Mg2SnGeO6 (R3), -1.6% uniaxial strain along [1-100] by MACE-MPA-0 (machine-learned potential) -> elastic strain energy 2.084 meV atom⁻¹, uniaxial stress σ (positive in tension) -3.826 GPa
PbMgSeTe (R3m) by HSE06@PBE -> calculated direct band gap 2.459 eV
Ti2Si3C5 (R3m) by DFT-PBEsol -> calculated electronic band gap 1.0 eV
SnGeN2 (Ima2), -1.5% biaxial strain in the (010) plane by DFT-PBEsol -> direction-averaged hole mass m_h (harmonic mean) 0.601 mₑ
lithium manganese vanadium oxide Li2Mn3VO8 (R-3m) by DFT-PBEsol -> calculated electronic band gap 0.0 eV
potassium scandium tin oxide KScSn2O6 (Amm2) by DFT-PBEsol -> formation enthalpy -2.0 eV/atom
scandium copper manganese sulfide ScCuMn2S4 (P4/mmm) by SevenNet-0 (machine-learned potential) (remark: doubtful: it relaxed to a cell whose proportions differ from the given one's by over 8%) -> cell volume per atom 16 Å³/atom
ordered Ge0.5Si2.5N4 (Pm), +2.25% biaxial strain in the (001) plane by DFT-PBEsol -> cell volume per atom 11 Å³/atom
HP3-SiS2, on the lattice of GeS2 by GW (G0W0@PBE) -> calculated direct band gap 4.461 eV
CoAl (P213), +3% biaxial strain in the (111) plane by EAM (force field) -> cell volume per atom 11 Å³/atom
Ba3ZrTi2O9 (P-3m1) by DFT-PBE -> calculated electronic band gap 2.2 eV
Ca4CCl4 (I4/mmm) by DFT-PBEsol -> calculated direct band gap 0.712 eV
ordered ZnS0.8Te0.2 (I-4m2) by Stillinger-Weber (force field) (remark: without LO-TO splitting) -> top zone-centre optical mode 457 1/cm
Ga2AlAsSb2 (P3m1) by DFT-HSE06 -> calculated direct band gap 0.920 eV
TaNbSSe3 (P3m1), +3% biaxial strain in the (0001) plane by PBE+D3(BJ) -> out-of-plane strain normal to (0001) -1.353 %
theta-Al2O3 (C2/m), -4.5% biaxial strain in the (001) plane, other dimensions held by DFT-PBEsol -> electron effective mass 0.41 mₑ
In (P6_3/mmc) by DFT-PBE -> density of states within about 0.2 eV of the Fermi energy 0.480 states/eV per atom, Fermi-surface average of v_F 11.30 10⁵ m/s
Co (Fm-3m), no spin by DFT-PBE -> cell volume per atom 10 Å³/atom; vs measured: Co (Fm-3m): volume 11.13 Å³/atom (291 K, diffraction)
sodium bismuth telluride NaBiTe2 (R-3m) by DFT-PBEsol -> calculated electronic band gap 1.0 eV
ordered Cd0.5Zn0.5O (P4/mmm) by DFT (LDA) -> formation enthalpy -1.1 eV/atom
bismuth iron aluminum oxide Bi2FeAlO6 (R3), +1.5% biaxial strain in the (0001) plane, other dimensions held by DFT (LDA) -> maximum spin magnetic moment on a single atom 4.083 Bohr magnetons
B2 NiAl (Pm-3m) by DFT (LDA) -> density of states within about 0.2 eV of the Fermi energy 0.404 states/eV per atom, Fermi-surface average of v_F 7.536 10⁵ m/s
GaAlP2 (P3m1) by DFT-PBE -> direction-averaged hole mass m_h (harmonic mean) 0.318 mₑ
IrCuAl2 intermetallic (P4/mmm), at 4 GPa by DFT-PBE -> cell volume per atom 13 Å³/atom